Calculated properties

rev-vdW-DF2 run on CrF6InSn in P3, sheet, 2 layers finished: maximum atom-resolved spin moment = 2.815 μ_B
OFR2 run on Ag2AuGeSe4 in I-4, substitutional Cd impurity at the Ag site (site 2 of 2), 1 in 8 finished: electronic DOS in a window of about ±0.4 eV centered on the Fermi energy = 0.470 states/eV per atom
r²SCAN run on CHf4N5Zr2 in C2/m, substitutional O impurity at the N site (site 2 of 3), 1 in 15 finished: substitution energy = -1.3 eV
BEEF-vdW run on TiV2Mn in Immm, (100) surface, 7.3 Å film finished: work function φ = 3.8 eV
SOGGA run on Ir8V, (110) film, about 11 Å thick ({100} on the underlying cubic axes) finished: electronic DOS in a window of about ±0.2 eV centered on the Fermi energy = 1.097 states/eV per atom
sX-LDA run on L12 Pd3Y finished: calculated energy band gap = 0.0 eV; vs expt.: band gap = 0 eV (a metal, no gap)
GGA-PBEsol run on EuZn2 in Imma (remark: doubtful) finished: electronic DOS in a window of about ±0.4 eV centered on the Fermi energy = 1.976 states/eV per atom
MACE-MPA-0 (machine-learned potential) run on As2CrLa in R-3m finished: isotropic shear modulus μ (Hill approximation) = 40.95 GPa, aggregate Young's modulus Y (VRH) = 102.7 GPa, single-crystal elastic constant C11 = 128.5 GPa, single-crystal elastic constant C12 = 32.94 GPa, single-crystal elastic constant C13 = 53.72 GPa, single-crystal elastic constant C33 = 91.05 GPa
B3PW91 run on BiNbO4 in P-1, Zn substituting for Bi (6-fold site), 1 in 4 finished: calculated max. energy gap near E_F = 2.796 eV, calculated occupied-unoccupied gap = 0.000 eV; vs expt.: undoped BiNbO4 (P-1): band gap = 3.36 eV (powder, diffuse reflectance)
r²SCAN run on Mg3Ga2SnO8 in Cm, Al substituting for Mg (site 1 of 3), 1 in 6 finished: unit-cell parameter a = 17.05 angstrom, length of lattice vector b = 3.272 angstrom, lattice parameter c = 5.639 angstrom, mean distance between the dopant and its 4 nearest neighbours = 1.797 angstrom, relative change in mean atomic volume = 0.228 %
r²SCAN run on TaW in P4/nmm finished: volume per atom = 17 Å³ per atom
GGA-PBEsol run on PdBiSe in P213, neutral H interstitial, 24-atom cell finished: electronic DOS in a window of about ±0.4 eV centered on the Fermi energy = 0.392 states/eV per atom
r²SCAN run on FeSi in Pm-3m, substitutional Ga impurity at the Fe site, 1 in 16 finished: unit-cell parameter a = 2.749 angstrom, mean distance between the dopant and its 8 nearest neighbours = 2.471 angstrom, relative change in mean atomic volume = 2.385 %
HSE run on GaInMgO4 in Imma finished: calculated max. energy gap near E_F = 3.647 eV, calculated occupied-unoccupied gap = 3.647 eV
PET-OMAD-S (machine-learned potential) run on Pd4Sc2YZn in R-3m finished: heat of formation = -0.8 eV/atom
AM05 run on Sr3ZrFe2O9 in P-3m1 finished: electronic DOS in a window of about ±0.4 eV centered on the Fermi energy = 0.288 states/eV per atom, near-E_F spin polarization = -18.73 %, maximum atom-resolved spin moment = 2.681 μ_B